First-principles data

rev-vdW-DF2 run on wurtzite SiC, wurtzite starting geometry finished: atomic volume = 10.4 Å^3/atom; vs expt.: volume = 10.34 Å³/atom (diffraction)
PBEsol run on Zn3SiSe (P3m1, trigonal) finished: atomic volume = 19.2 Å^3/atom
PBEsol run on Hf3TiCN3 (I4mm) finished: atomic volume = 11.2 Å^3/atom
PBE+D3(BJ) run on Pt3Ni2Ge2Si3 (Cmmm) finished: atomic volume = 14.5 Å^3/atom
SevenNet-l3i5 (machine-learned potential) run on trigonal Te (P3_221, trigonal), [1-100] axis strained uniaxially by +1.6% finished: atomic volume = 35.4 Å^3/atom; vs expt.: unstrained Te (P3121): volume = 34.00 Å³/atom (diffraction)
r2SCAN run on Ti2Ni (Fd-3m, cubic), under an applied pressure of 6 GPa finished: atomic volume = 14.3 Å^3/atom; vs expt.: Ti2Ni (Fd-3m) at ambient pressure: volume = 15.11 Å³/atom (diffraction)
AM05 run on PtCuAl3 (P3m1), +2% biaxial strain in the (0001) plane finished: atomic volume = 15.8 Å^3/atom
PBEsol run on In2AlN2Sb (P3m1, trigonal) finished: atomic volume = 18.3 Å^3/atom
PET-MAD-S 1.6 (machine-learned potential) run on Ti3MoSi3Ge (Pm, monoclinic), -1.5% (001) biaxial strain finished: atomic volume = 14.6 Å^3/atom
PBEsol run on ordered Ga0.625Al0.375N (P3m1, trigonal), [1-100] axis strained uniaxially by +0.5% finished: atomic volume = 11.1 Å^3/atom
PBE+U run on Eu2AlSi6 (C2/m, monoclinic) finished: atomic volume = 20.5 Å^3/atom
PBEsol run on Na3CuO3 (P4_2/mnm, tetragonal), +0.75% (110) biaxial strain finished: atomic volume = 13.4 Å^3/atom; vs expt.: unstrained Na3CuO3 (Cmce): volume = 12.85 Å³/atom (diffraction)